Task: estimate the PBE result for Ag substituting for Pb in tetragonal PbTiO3 (P4mm) (25% Ag) (remark: doubtful).
Answer: mean distance from the doped site to its 4 nearest neighbours 2.591 Å

Task: estimate the PBEsol result for the (110) surface of ScInN2 (P4/mmm) (4.5 Å film).
Answer: mean distance to the nearest neighbour 2.180 Å, distance between the film's outermost nuclei 2.380 Å and shortest distance between two atoms 2.085 Å

Q: What does PBE give for the neutral tin vacancy (V_Sn) in ordered Sn₀.₂₅Si₀.₇₅ (Pmma) (32-atom supercell)?
A: The mean outward shift of the defect site's first shell of neighbours is -0.330 Å and the largest shift of a host atom is 0.525 Å.

Task: estimate the PBEsol result for the neutral nitrogen vacancy (V_N) (next to 1 Si) in ZnSiN₂ (R3m) (28-atom supercell).
Answer: largest spin moment on one atom 0.139 μB

Q: What does PBE give for Ni₃Sn(100) (Pmmn) (film thickness 6.4 Å)?
A: The mean distance to the nearest neighbour is 2.569 Å, the distance between the film's outermost nuclei is 4.555 Å and the shortest distance between two atoms is 2.537 Å.

Task: estimate the LDA result for ZnMn₂Se₄ (I4₁/amd).
Answer: density of states within about 0.4 eV of the Fermi level 0.501 states/eV per atom, spin polarisation near the Fermi level 40.78 % and largest spin moment on one atom 3.742 μB

Task: estimate the PBEsol result for TaWMo (Fmm2).
Answer: volume 16 Å³/atom

Task: estimate the PET-MAD-S 1.6 (machine-learned potential) result for GaSb.
Answer: volume 29 Å³/atom

Task: estimate the HSE06@PBE result for LaSi2TaO8 (I-4m2).
Answer: calculated smallest direct gap 5.123 eV

Q: What does PBEsol give for Si₅CGe₄ (Imm2)?
A: The lattice constant a is 3.739 Å, the lattice constant b is 18.89 Å and the lattice constant c is 5.284 Å.

Q: What does PBE give for a (001)-cut slab of SnO₂ (thickness ~8 Å, Se replacing the outermost O atoms)?
A: The electron affinity is 5.2 eV.

Q: What does PBEsol give for In₂AlGaS₃Se (Pm)?
A: The volume is 22 Å³/atom.

Q: What does r2SCAN give for Pt2Cu2Te3S (I4/mmm)?
A: The formation energy is 0.0 eV/atom.

Task: estimate the PBE result for the neutral scandium vacancy (V_Sc) in ordered Sc₀.₇₅In₀.₂₅N (Pm-3m) (32-atom supercell) (remark: doubtful: the moment doesn't fit the electron count, so bands are partly filled on this k-mesh).
Answer: net spin moment of the cell 1.469 μB and largest spin moment on one atom 0.132 μB

Task: estimate the PBEsol result for magnesium on the iron site (Mg_Fe) in HFeSe₂ (Pnnm) (+0.8% biaxial strain in the (001) plane (indexed on the ordered cell), 25% Mg doping).
Answer: net spin moment of the cell 3.497 μB and largest spin moment on one atom 1.172 μB

Task: estimate the PET-OMat-S (machine-learned potential) result for iron on the indium site (Fe_In) (next to 1 As and 3 P) in ordered InAs₀.₅P₀.₅ (P3m1) (1-in-18 replacement).
Answer: substitution energy 1.5 eV

Q: What does LDA give for 3C-SiC (F-43m)?
A: The calculated band gap is 1.3 eV.
When it is measured, the band gap is 2.4 eV (3C, 300 K).

Task: estimate the HSE06@PBE result for BiSi₂TaO₈(100) (I-4m2) (film thickness 3.4 Å).
Answer: calculated band gap 3.4 eV

Task: estimate the HSE06@PBE result for a sheet of Sb2S3 (R-3m) (2 layers).
Answer: calculated band gap 0.8 eV
In the lab, bulk Sb2S3 (antimonite, Pnma) shows a band gap of 1.7 eV.

Task: estimate the vdW-DF-cx result for Hf₂TiC₃ (I4/mmm).
Answer: density of states within about 0.2 eV of the Fermi level 0.140 states/eV per atom

Q: What does PET-MAD-S 1.6 (machine-learned potential) give for IrTe2 (Pa-3)?
A: The volume is 23 Å³/atom.
Measurements on IrTe2 (C2) find a volume of 23.77 Å³/atom (100 K, diffraction).

Q: What does PBEsol give for the (11-20) surface of RuIr (P-6m2) (9.5 Å film)?
A: The mean distance to the nearest neighbour is 2.584 Å, the distance between the film's outermost nuclei is 7.872 Å and the shortest distance between two atoms is 2.560 Å.

Task: estimate the PBE+D3(BJ) result for a 2D sheet of NbWO₄ (Cm) (1 ML).
Answer: density of states within about 0.2 eV of the Fermi level 0.337 states/eV per atom

Task: estimate the MACE-MPA-0+D3(BJ) (machine-learned potential) result for TiNiGe(001) (Pnma) (film thickness 10.6 Å).
Answer: surface energy 2.9 J/m2

Task: estimate the revPBE+D3(BJ) result for In(10-10) (P6₃/mmc) (film thickness 14.5 Å).
Answer: density of states within about 0.2 eV of the Fermi level 0.486 states/eV per atom

Q: What does LDA give for Na₂Au(101) (I4/mcm) (film thickness 11.2 Å)?
A: The work function is 3.0 eV.

Q: What does LDA give for 2H β-GaSe?
A: The calculated smallest direct gap is 0.619 eV.
Experimentally, it has a smallest direct gap of 1.97 eV (powder, diffuse reflectance).

Q: What does PBE give for Fe substituting for Co in hcp Co (P63/mmc) (under -3% of biaxial strain in the (0001) plane, 4.17% Fe)?
A: The lattice constant a is 2.413 Å, the lattice constant c is 4.127 Å, the mean distance from the doped site to its 12 nearest neighbours is 2.465 Å and the change in volume per atom is 0.521 %.

Q: What does WC give for ScInAlN₃(010) (Imm2) (film thickness 4.5 Å)?
A: The electron affinity is 3.1 eV.

Task: estimate the PBE result for fergusonite YNbO₄(010) (film thickness 10.9 Å) (remark: doubtful: it includes the strain energy of another functional's geometry).
Answer: surface energy 1.1 J/m2

Task: estimate the r2SCAN result for the neutral tantalum vacancy (V_Ta) in TaC (I4/mmm) (-1.6% biaxial strain in the (001) plane, 32-atom supercell).
Answer: density of states within about 0.4 eV of the Fermi level 0.296 states/eV per atom

Q: What does PBE+D3(BJ) give for a sheet of HfSnS3Se (Cm) (1 layer)?
A: The mean distance to the nearest neighbour is 2.574 Å, the height between the outermost atoms is 3.106 Å, the lattice constant a is 3.668 Å and the lattice constant b is 6.445 Å.